Q: What does DFT-r2SCAN give for ordered Mg0.4Zn0.6S0.2Se0.8 (space group #8)?
A: The mean electron mass is 0.17 m_e.

Task: estimate the DFT-r2SCAN result for ordered Ba0.5Sr0.5Ca2LaNi (space group #139).
Answer: density of states within about 0.4 eV of the Fermi level 0.875 states/eV per atom, highest zone-centre vibration of the computed cell 183.7 cm⁻¹ and energy of mixing from SrCa2LaNi and BaCa2LaNi in the P4/mmm structure 0.223 meV/atom

Task: estimate the MACE-MPA-0 (machine-learned potential) result for ordered Ba0.75Sr0.25NiSi (space group #107).
Answer: shear modulus (Hill average) 12.44 GPa, Young's modulus (Hill average) 32.38 GPa, highest zone-centre vibration of the computed cell 296.2 cm⁻¹, energy of mixing from BaNiSi and SrNiSi in the P4/nmm structure 8.729 meV/atom, Poisson's ratio (Hill average) 0.301 and longitudinal speed of sound in a polycrystal 3.158 km/s

Task: estimate the r²SCAN+rVV10 result for VNi2Ag (space group #123).
Answer: volume 12.6 Å³/atom

Task: estimate the DFT-PBEsol result for ordered CaGaAlSe1.5S2.5 (space group #1) (remark: doubtful: this method may have relaxed the cell to another structure than the given one).
Answer: volume 23.4 Å³/atom

Task: estimate the DFT-HSE06 result for MgGeSe2 (space group #164).
Answer: volume 21.8 Å³/atom

Task: estimate the SevenNet-0 (machine-learned potential) result for Cd2BiSbO6 (space group #148).
Answer: shear modulus (Hill average) 53.48 GPa, Young's modulus (Hill average) 140.5 GPa, elastic constant C11 227.1 GPa, elastic constant C12 113.4 GPa, elastic constant C13 81.94 GPa and elastic constant C33 156.3 GPa

Q: What does DFT-r2SCAN give for PdPt2Sb2 (space group #166) ([1-100] axis strained uniaxially by +1%) (remark: without LO-TO splitting)?
A: The top optical phonon is 179 cm-1.

Task: estimate the DFT (LDA) result for AlB2-type ScB2 (+1.6% (0001) biaxial strain).
Answer: volume 9.8 Å³/atom
Experiment gives unstrained ScB2 (P6/mmm) a volume of 10.08 Å³/atom (diffraction).

Task: estimate the PET-MAD-S 1.6 (machine-learned potential) result for Cu2HgSiSe2Te2 (space group #42).
Answer: energy of formation -0.24 eV/atom

Task: estimate the DFT-r2SCAN result for Sn6STe5 (space group P-3m1) (at 4 GPa).
Answer: volume 28.7 Å³/atom

Task: estimate the DFT-r2SCAN result for Mg4ZnCdS6 (space group #12) (pressure: 20 GPa).
Answer: lattice constant a 18.11 Å, lattice constant b 3.494 Å, lattice constant c 6.065 Å, density 4.290 g/cm³, mean distance to the nearest neighbour 2.455 Å and shortest distance from Zn to its first shell of neighbours 2.442 Å

Task: estimate the LAK result for VZr2S3Se3 (space group #156).
Answer: calculated band gap 0.00 eV

Task: estimate the DFT-HSE06 result for Pb6CdSe7 (space group #139) (-0.5% (110) biaxial strain).
Answer: calculated smallest direct gap 0.907 eV, energy relative to the unstrained cell 0.586 meV/atom and mean in-plane stress, positive in tension -0.656 GPa

Task: estimate the DFT-HSE06 result for LuHf2NbO8 (space group #82).
Answer: energy of formation -3.39 eV/atom

Q: What does PBEsol+D3(BJ) give for Cd2HgAsI3 (space group #6)?
A: The hole mass (harmonic mean over directions) is 1.332 m_e.

Task: estimate the DFT-r2SCAN result for MnAl2Te4 (space group #121) (+2.25% [001]/[110] shear strain).
Answer: highest zone-centre vibration of the computed cell 366.4 cm⁻¹, largest spin moment on one atom 4.486 μB, energy relative to the unstrained cell 0.967 meV/atom and shear stress 0.434 GPa

Task: estimate the optB88-vdW result for SrHOI (space group #186) (pressure: 1.5 GPa).
Answer: calculated smallest direct gap 3.642 eV

Q: What does QSGW give for ordered CaAs0.25P2.75 (space group #1)?
A: The calculated smallest direct gap is 2.247 eV.

Q: What does AK13 give for BaCu2HfS4 (space group #23) ([100] axis strained uniaxially by +2.4%)?
A: The mean electronic relative permittivity is 5.170 and the long-wavelength refractive index (mean over directions) is 2.274.

Q: What does HLE16 give for ordered In0.2Ga0.8P (space group #44)?
A: The hole mass (harmonic mean over directions) is 0.320 m_e.

Q: What does PET-MAD-S 1.6 (machine-learned potential) give for BaIn2Se2Te2 (space group #66)?
A: The bulk modulus is 23 GPa.

Task: estimate the DFT-HSE06 result for Sr3SiO5 (space group #215) (fixed Ba3SiO5 cell).
Answer: mean distance to the nearest neighbour 2.127 Å and mean distance from the Sr site to its 6 nearest neighbours 2.710 Å

Q: What does SOGGA give for SrCu2SiS4 (space group #121)?
A: The mean electronic relative permittivity is 7.263 and the long-wavelength refractive index (mean over directions) is 2.695.

Q: What does DFT-r2SCAN give for ordered ZnSe0.5Te0.5 (space group #156)?
A: The calculated smallest direct gap is 1.002 eV.
In the lab, ZnSe0.5Te0.5 (alloy, F-43m) shows a band gap of 2.3 eV.

Q: What does DFT-HSE06 give for Ca3Al2As4 (space group #15) (+2.4% (010) biaxial strain)?
A: The calculated band gap is 1.80 eV.

Task: estimate the rev-vdW-DF2 result for TiMo3S6Te2 (space group #156) (fixed ZrMo3S6Te2 cell).
Answer: density of states within about 0.4 eV of the Fermi level 0.265 states/eV per atom, spin polarisation near the Fermi level 8.22 % and largest spin moment on one atom 0.138 μB

Task: estimate the DFT-r2SCAN result for AgPN2 (space group #122) (pressure: 4 GPa).
Answer: change in volume -1.920 %

Q: What does DFT-PBEsol give for Ge2SiN4 (space group Fd-3m)?
A: The lowest optical phonon at the zone centre (negative if imaginary) is 143.9 cm⁻¹, the mean lattice thermal conductivity at 300 K is 49.15 W/(m K) and the mean lattice thermal conductivity at 300 K with a single isotope of each element is 52.28 W/(m K).

Q: What does HISS give for cubic LaH2 (+3% (110) biaxial strain)?
A: The calculated band gap is 0.00 eV.
In experiments on unstrained LaH2 (Fm-3m), the band gap is 0 eV (a metal, no gap).

Q: What does DFT-PBEsol give for CsInC2S6 (space group #148)?
A: The energy of formation is -0.18 eV/atom.

Q: What does PET-OMAD-S (machine-learned potential) give for Mg2La2Pd (space group I4/mmm) (on the lattice of Mg2Sc2Pd) (remark: without LO-TO splitting)?
A: The top optical phonon is 311 cm-1.